Calculated properties

TaYO4 [P-4m2] was studied in PET-OMat-S (machine-learned potential), where its volume equals 12 Å^3/atom. Experiment gives TaYO4 (P2/c) a volume of 12.21 Å³/atom (diffraction).
Within LDA, NbS2 [R-3m] is found to have a volume of 19 Å^3/atom.
Al3Ni3Zr2Hf [Amm2] ((001)-plane biaxial strain: +1.5%) was studied in MACE-MPA-0 (machine-learned potential), where its volume equals 16 Å^3/atom.
AgHF2 [R-3m] (at p = 12 GPa) was studied in PET-MAD-S 1.6 (machine-learned potential), where its volume equals 10 Å^3/atom.
wurtzite SiC (under a pressure of 12 GPa, initially wurtzite-type) was studied in PBEsol, where its volume equals 10 Å^3/atom. Experimentally, SiC (P63mc) at ambient pressure has a volume of 10.34 Å³/atom (diffraction).
Within PET-MAD-S 1.6 (machine-learned potential), Mg2SiGeO6 [Cm] is found to have a volume of 10 Å^3/atom.
CrHg2Ge2 [Imm2] was studied in BLYP, where its volume equals 25 Å^3/atom.
Within PBE+D3(BJ), RbO4Cl [F-43m] is found to have a volume of 19 Å^3/atom. In the lab, RbO4Cl (F-43m) shows a volume of 18.65 Å³/atom (diffraction).